Computed values

Crystal & Space group & System & Theory & Remark & Result & measured \\
\hline
RuAl2 & Fddd & - & MN12-SX & - & computed widest gap near the Fermi level 0.709 eV; computed gap between filled and empty levels 0.709 eV & band gap = 0.3 eV (polycrystal, 95% dense, Arrhenius fit of resistivity above 500 K) \\
Al$_3$InAs$_3$Sb & P3m1 & neutral arsenic antisite on the antimony site, 32-atom supercell & evGW0@PBEsol & - & computed widest gap near the Fermi level 1.208 eV; computed gap between filled and empty levels 1.208 eV & - \\
PbCdK$_2$O$_4$ & P2/m & neutral hydrogen in an interstitial position, 32-atom supercell & HSE06 & doubtful & computed widest gap near the Fermi level 1.661 eV & - \\
Al$_2$In$_2$P$_3$As & Cm & selenium on the arsenic site, 1 out of 4 & HSE06 & - & computed widest gap near the Fermi level 1.885 eV; computed gap between filled and empty levels 0.000 eV & - \\
BiTl$_2$ScS$_4$ & P2/m & lead on the bismuth site, 1 out of 4 & HSE06 & - & computed widest gap near the Fermi level 1.162 eV; computed gap between filled and empty levels 0.000 eV & - \\
AlInSe$_3$ & - & two-dimensional structure & HSE06 & - & computed widest gap near the Fermi level 1.900 eV; computed gap between filled and empty levels 1.900 eV & - \\
AlInPAs & I2$_1$2$_1$2$_1$ & - & HSE06 & - & computed widest gap near the Fermi level 2.041 eV; computed gap between filled and empty levels 2.041 eV & - \\
Na2FeSe2 & Ibam & neutral Na vacancy, 30-atom cell & TASK & not the ground state; doubtful: the cells may differ in a second way, such as a distortion that only some of them made, so their differences needn't come from the stated change & computed widest gap near the Fermi level 0.502 eV; computed gap between filled and empty levels 0.191 eV & - \\